First-principles data

With GGA-PBEsol, we obtain for Mn2O4V in C2/m (constrained to the Zn2VO4 lattice) (remark: without LO-TO splitting) a top optical phonon of 680 cm-1. Calculations on PS in C2/c (at 2 GPa) with rVV10 yield a theoretical smallest direct gap of 1.628 eV. With r2SCAN+D3(BJ), we obtain for BaSrZn2O2S2 in P3m1 a lowest optical phonon at the zone centre (negative if imaginary) of 57.80 cm⁻¹, a mean electronic relative permittivity of 4.509, a long-wavelength refractive index (mean over directions) of 2.123 and a birefringence (extraordinary less ordinary index) of -0.187. Calculations on B3Ti in C2/m with HSE06 hybrid DFT yield a theoretical band gap of 0.00 eV. With M05-2X, we obtain for CdMgO2 in R-3m a theoretical smallest direct gap of 7.124 eV. Calculations on WMo in Cmme with GGA-PBEsol yield a density of states within about 0.2 eV of the Fermi level of 0.551 states/eV per atom, a mean Fermi velocity of 7.276 10⁵ m/s, a shear modulus (Hill average) of 142.6 GPa, a Young's modulus (Hill average) of 369.7 GPa, a Poisson's ratio (Hill average) of 0.296 and a longitudinal speed of sound in a polycrystal of 5.741 km/s. With HSE06 hybrid DFT, we obtain for Li2InAlS2Se2 in C2 (remark: without LO-TO splitting) a top optical phonon of 429 cm-1. Calculations on Cs2F5Mo in P4/mmm with HSE06 hybrid DFT (remark: not the ground state; without LO-TO splitting) yield a top optical phonon of 507 cm-1. Calculations on MgHg2Se3 in Cm with LAK yield a theoretical band gap of 0.70 eV. Calculations on ThCr2Si2-type LaCo2P2 in I4/mmm (at 2 GPa) with HSE06 hybrid DFT yield a theoretical band gap of 0.00 eV. Experiment gives LaCo2P2 (I4/mmm) at ambient pressure a band gap of 0 eV (a metal, no gap). Calculations on S3SeSr5Te in Cm with r2SCAN meta-GGA (remark: without LO-TO splitting) yield a top optical phonon of 228 cm-1. Calculations on MgPd3Au2 in P-3m1 with GGA-PBEsol yield a volume of 15.7 Å³/atom. With HSE06@PBE, we obtain for NaCl-type CsF (uniaxially strained by +1.6% along [001]) a theoretical band gap of 7.33 eV. Measurements on unstrained CsF (Fm-3m) find a band gap of 9.9 eV. Calculations on AlNbO4 in P2/c ((100)-plane biaxial strain: -2%) with GW (G0W0 from PBEsol) yield a theoretical band gap of 5.04 eV. With r2SCAN meta-GGA, we obtain for Mg2PSb3Si2 in C2 a mean electron mass of 0.30 m_e. Calculations on InGa3P2Sb2 in P3m1 (-1.5% biaxial strain in the (0001) plane) with rMS-RPBEl yield a density of states within about 0.2 eV of the Fermi level of 0.032 states/eV per atom. With r2SCAN meta-GGA, we obtain for GePd2SiTi2 in R3m a lowest optical phonon at the zone centre (negative if imaginary) of 65.44 cm⁻¹. Calculations on PdSiTi in P-62m with MACE-MPA-0 (machine-learned potential) yield a bulk modulus of 151 GPa. Calculations on 4H-S2Sn in P63mc (at 2 GPa) with r2SCAN+D3(BJ) yield a volume of 21.7 Å³/atom. With HSE06 hybrid DFT, we obtain for CuNiSn4 in R-3m (remark: without LO-TO splitting) a top optical phonon of 160 cm-1. Calculations on BaFNiP in P4/nmm ((001)-plane biaxial strain: -0.8%) with PBEsol+DMFT yield a largest lasting moment of a d shell in the paramagnet of 0.036 μB, a largest instantaneous moment of a d shell of 0.917 μB and a mass enhancement of the quasiparticles of 1.115. Calculations on Nb2S3Se in Pm with r2SCAN+rVV10 yield a density of states within about 0.2 eV of the Fermi level of 0.763 states/eV per atom. Calculations on Bi4O4Se3 in Amm2 with r2SCAN meta-GGA yield an energy of formation of -0.90 eV/atom. With DFT-LDA, we obtain for Pd2AgZn in Fm-3m a volume of 14.2 Å³/atom. With r2SCAN+D3(BJ), we obtain for Mo3S8W in P-6m2 a lattice constant a of 3.168 Å, a lattice constant c of 24.73 Å, a density of 5.625 g/cm³ and a mean distance to the nearest neighbour of 2.401 Å. With revTPSS, we obtain for AgPdY2 in P4/mmm a volume of 22.2 Å³/atom. With r2SCAN meta-GGA, we obtain for Pb4SnTe5 in R-3m ((0001)-plane biaxial strain: -1%) a volume of 34.0 Å³/atom. Calculations on W8Pd in I4/mmm with PET-MAD-S 1.6 (machine-learned potential) (remark: without LO-TO splitting) yield a top optical phonon of 210 cm-1. Calculations on Ag2InScSe3S in P1 with DFT-LDA yield a volume of 24.6 Å³/atom. Calculations on AuIn2IrMg4 in P-6m2 with HSE06 hybrid DFT yield a volume of 20.0 Å³/atom. With r2SCAN+D3(BJ)-ATM, we obtain for BiVZr in I4/mmm a volume of 21.5 Å³/atom. With HSE06 hybrid DFT, we obtain for C3GeSnTa3 in Amm2 a theoretical band gap of 0.00 eV.